trigonal ReNbSe2Te2 (P3m1)
functional: rVV10
theoretical E_gap: 0.00 eV

MgHg2Sn2Se5 (R3m)
functional: GGA-PBEsol
average DOS within approximately ±0.2 eV of the Fermi level: 0.196 states/eV per atom

kesterite SnZnAg2Te4, +1.5% (001) biaxial strain
functional: GGA-PBEsol
strain energy: 1.930 meV/atom
mean in-plane stress σ_∥ (positive = tensile): 0.658 GPa

rhombohedral Al2RaBr6 (R3)
functional: rVV10
lowest optical phonon frequency at Γ (imaginary shown as negative): 23.13 cm⁻¹

Fr4Na4Te3Se (I4mm), +1% uniaxial strain along [110]
functional: r2SCAN+D3(BJ)
strain energy: 0.342 meV/atom
uniaxial normal stress (compression negative): 0.247 GPa

cubic VKBr6 (F-43m)
functional: LDA
theoretical E_gap: 0.00 eV

trigonal In2Ga4As5Sb (P3m1)
functional: PET-MAD-S 1.6 (machine-learned potential)
bulk modulus B_0: 57 GPa

monoclinic InLaO3 (P21/m)
functional: LDA
V/N: 15.6 A^3/atom
observed: InLaO3 (Pnma): volume 13.97 Å³/atom (295 K, diffraction)

monoclinic Cu3Y2LaO6 (C2/m)
functional: r²SCAN
remark: doubtful
m_e*: 0.74 m_e

tetragonal IrZr2 (I4/mmm)
functional: AM05
average DOS within approximately ±0.2 eV of the Fermi level: 0.696 states/eV per atom
average band velocity magnitude at E_F: 4.066 10⁵ m/s

Na2MgSnSe4 (I-4)
functional: r²SCAN
a: 6.801 Å
unit-cell parameter c: 10.18 Å
crystal density: 3.560 g/cm^3
mean nearest-neighbour distance: 2.634 Å
minimum first-shell distance around Sn: 2.536 Å
longest Sn–X distance (X = first-shell neighbor): 2.536 Å

BaCaW2O8 (I-4)
functional: r²SCAN
remark: doubtful
hole effective mass (harmonic mean over directions): 2.461 m_e